Computed values

We ran r²SCAN+D4 on beta-AgI and found that its average volume per atom is 35.0 Å³/atom. Measurements on it find a volume of 34.03 Å³/atom (diffraction).

When SrGa2O4 (No. 14) is calculated with r²SCANh, the average volume per atom is 14.3 Å³/atom. When it is measured, the volume is 14.42 Å³/atom (diffraction).

We ran revPBE+D3 on Zn4Si2O7(OH)2·H2O (Imm2) and found that its average volume per atom is 11.7 Å³/atom. Measurements on it find a volume of 11.46 Å³/atom (70 K, diffraction).

We ran RPBE on Th7Rh3 (P63mc) and found that its average volume per atom is 28.1 Å³/atom. Experiment gives it a volume of 27.40 Å³/atom (diffraction).

When Cu2MnIn (Fm-3m) is calculated with r²SCAN+D4, the average volume per atom is 14.5 Å³/atom. Experimentally, it has a volume of 15.02 Å³/atom (diffraction).

We ran PBE on 6H-B phase of Ba3NiSb2O9 and found that its average volume per atom is 14.4 Å³/atom. In the lab, it shows a volume of 14.15 Å³/atom (diffraction).

We ran r2SCAN on MgB4 (Pnma) and found that its average volume per atom is 8.9 Å³/atom. As measured, it has a volume of 9.04 Å³/atom (diffraction).

We ran BLYP on corundum-type Co4Nb2O9 and found that its average volume per atom is 11.3 Å³/atom. When it is measured, the volume is 10.96 Å³/atom (diffraction).

When perovskite YTiO3 is calculated with LDA, the average volume per atom is 10.9 Å³/atom. Measurements on it find a volume of 11.47 Å³/atom (127 K, diffraction).

We ran vdW-DF-cx on olivine Co2SiO4 and found that its average volume per atom is 10.1 Å³/atom. As measured, it has a volume of 10.57 Å³/atom (diffraction).

When powellite (CaMoO4) is calculated with vdW-DF3-opt2, the average volume per atom is 12.9 Å³/atom. In the lab, CaMoO4 (I41/a) shows a volume of 12.99 Å³/atom (298 K, diffraction).

When half-Heusler ZrNiSn (No. 216) is calculated with OFR2, the average volume per atom is 18.8 Å³/atom. When ZrNiSn (F-43m) is measured, the volume is 19.04 Å³/atom (diffraction).